DFT results

an estimate of Ce³⁺'s light (r2SCAN+U ΔSCF and a learned potential's force constants, scaled to measurement) run on Sr4PI5 (#12) finished: estimated Ce³⁺ 5d→4f emission energy = 2.37 eV
DFT-r2SCAN run on Co3S4 (Fd-3m), (111) surface, slab: large finished: meta-GGA (r2SCAN) adsorption energy for *F = 0.212 eV
DFT-r2SCAN run on Re3B (#12), non-spin-polarized finished: V/N = 12 Å³ per atom [lab value: Re3B (Cmcm): volume 12.21 Å³/atom (diffraction)]
DFT-HSE06 run on cristobalite-type boron arsenate finished: formation energy per atom = -1.8 eV atom⁻¹
r2SCAN+U run on Ca2CoTaO6 (P21/c) finished: bulk elastic modulus = 195 GPa
DFT-HSE06 run on spinel MgRh2O4 (#227) finished: computed Eg (direct) = 3.14 eV, D_calc = 6.34 g/cm^3, signed distance to the hull of all other phases (positive above) = -64 meV per atom
the study of adsorption in HSE06 (starting from r2SCAN+rVV10's structures) run on cesium triiodide (#62), (010)-oriented surface finished: CO adsorption energy (HSE06) = -0.08 eV
DFT-r2SCAN run on ordered In0.75Al0.25As (#121) finished: net magnetic moment μ = 0.0 μB per atom
DFT-r2SCAN run on Ni5SiP (P63cm) finished: D_calc = 7.80 g/cm^3, signed distance to the hull of all other phases (positive above) = 35 meV per atom, energy of cohesion = 4.94 eV atom⁻¹, density of states at the Fermi level = 0.58 per eV per atom
DFT-r2SCAN run on Mg2ZrIr3 (#164), (10-12)-oriented surface finished: specific surface energy = 2.1 J/m²
G0W0 with spin-orbit coupling run on Cd7Zn8GeSe8S8 (P1) finished: computed VBM–CBM gap = 1.6 eV
r2SCAN+rVV10 run on stannite-type Cu2HgSnTe4, (111)-oriented surface finished: specific surface energy = 0.5 J/m²
DFT-r2SCAN run on Bi3Nb12WO36 (P1) finished: maximum atomic magnetic moment μ_max = 0.37 μB, magnetisation μ0M = 0.02 T
r2SCAN+rVV10 run on RuTeSe (#198) finished: computed hydrostatic band-gap deformation potential (∂Eg/∂ ln V) = 1.31 eV, dE_g/dP = -9.6 meV per GPa, computed derivative of the smallest direct bandgap with respect to ln V = 0.82 eV
DFT-HSE06 run on Ag2ZnSiS4 (#7) finished: computed Eg (direct) = 3.07 eV, computed Eg (with SOC) = 2.95 eV [lab value: band gap 3.28 eV (monoclinic, direct), optical gap 3.28 eV]
HSEsol run on Mg4Cd11SnTe16 (#121) finished: computed Eg (with SOC) = 1.18 eV, D_calc = 5.28 g/cm^3, signed distance to the hull of all other phases (positive above) = 34 meV per atom
DFT-HSE06 run on Sr2Zn2As3 (C2/m) finished: computed Eg (direct) = 0.74 eV
r2SCAN+rVV10 run on NbRuP (#62) finished: bulk elastic modulus = 273 GPa
DFT-r2SCAN run on LaCu4Al (Cmmm) finished: net magnetic moment μ = 0.0 μB per atom
r2SCAN+U run on Li4Mn3Ti5O16 (#4), neutral missing O atom, O-rich conditions finished: formation energy E_f = 3.3 eV
DFT-r2SCAN run on Th2Au2Cd (#127) finished: net magnetic moment μ = 0.0 μB per atom
DFT-r2SCAN run on Mn2Pd6Cu (#71) (remark: 71% if the elements aren't told apart) finished: percentage of total facet area from the dominant form in the equilibrium morphology = 40.3 %
DFT-r2SCAN run on RbLiS2O7 (#2) finished: D_calc = 2.89 g/cm^3, signed distance to the hull of all other phases (positive above) = -13 meV per atom, energy of cohesion = 4.36 eV atom⁻¹
DFT-r2SCAN run on Sc2CoP (#38) finished: D_calc = 4.46 g/cm^3, signed distance to the hull of all other phases (positive above) = 36 meV per atom, energy of cohesion = 5.00 eV atom⁻¹, density of states at the Fermi level = 0.44 per eV per atom